DFT results

PBEsol predicts that Ga2Al3As3Sb2 (R3m) (+2% biaxial strain in the (11-20) plane) has a lattice constant a of 4.202 Å, a lattice constant c of 51.95 Å, a density of 4.390 g/cm³, a mean distance to the nearest neighbour of 2.535 Å, a shortest distance from As to its first shell of neighbours of 2.488 Å and a longest distance from As to its first shell of neighbours of 2.556 Å. vdW-DF gives cubic perovskite rubidium magnesium trifluoride (No. 221) a volume of 14.8 Å³ per atom. HSE06@PBE gives MgSr2Ge2O7 melilite (+1% uniaxial strain along [001]) a calculated band gap of 5.45 eV. PBE0@PBE gives ZrO2 (Pca21) (+2.25% uniaxial strain along [001], other dimensions held) a calculated band gap of 6.51 eV. In the lab, unstrained ZrO2 (phase not stated) shows a band gap of 6.0 eV (298 K). PBE gives Ti3NiCu2S8 (No. 166) (+1.6% biaxial strain in the (0001) plane) a density of states within about 0.4 eV of the Fermi level of 0.409 states/eV per atom, a spin polarisation near the Fermi level of 11.91 %, a largest spin moment on one atom of 0.850 μB, an energy relative to the unstrained cell of 3.890 meV/atom and a mean in-plane stress, positive in tension of 2.283 GPa. PBEsol predicts that LiVNCl (P-6m2) has a net magnetic moment of 0.09 μB per atom. PBE gives B1 sodium fluoride (-1% uniaxial strain along [110]) a volume of 12.9 Å³ per atom. When unstrained NaF (Fm-3m) is measured, the volume is 12.49 Å³/atom (341 K, diffraction). WC predicts that PbSrCl4 (No. 166) (+4.5% uniaxial strain along [11-20]) has a calculated band gap of 4.12 eV. PBE predicts that Zr4N4SO (No. 8) has a volume of 17.2 Å³ per atom. PBEsol predicts that Pb5S2Se3 (No. 12) has a calculated smallest direct gap of 0.182 eV. PBE gives Bi3AlO6 (R3) (+1.5% biaxial strain in the (0001) plane) a calculated band gap of 2.22 eV. PBEsol gives MnFeNi2 (I-4m2) (remark: not the ground state) a net magnetic moment of 1.77 μB per atom. r2SCAN gives Hf3CN2 (No. 11) (+1% biaxial strain in the (001) plane) a lattice constant a of 5.639 Å, a lattice constant b of 3.253 Å, a lattice constant c of 7.833 Å, a density of 13.30 g/cm³, a mean distance to the nearest neighbour of 2.262 Å and a shortest distance from C to its first shell of neighbours of 2.245 Å. vdW-DF predicts that CdZn3S3Se (P3m1) (+4.5% biaxial strain in the (0001) plane) has a calculated band gap of 1.13 eV. PBE predicts that zircon-type YAsO4 (I41/amd) (+0.8% uniaxial strain along [100]) has an energy relative to the unstrained cell of 0.402 meV/atom and a uniaxial stress, positive in tension of 1.429 GPa. PBEsol predicts that Ti4ZrN5 (No. 166) (+1% uniaxial strain along [0001]) has a lattice constant a of 3.017 Å, a lattice constant c of 37.46 Å, a density of 5.949 g/cm³, a mean distance to the nearest neighbour of 2.128 Å, a shortest distance from Ti to its first shell of neighbours of 2.107 Å and a longest distance from Ti to its first shell of neighbours of 2.127 Å.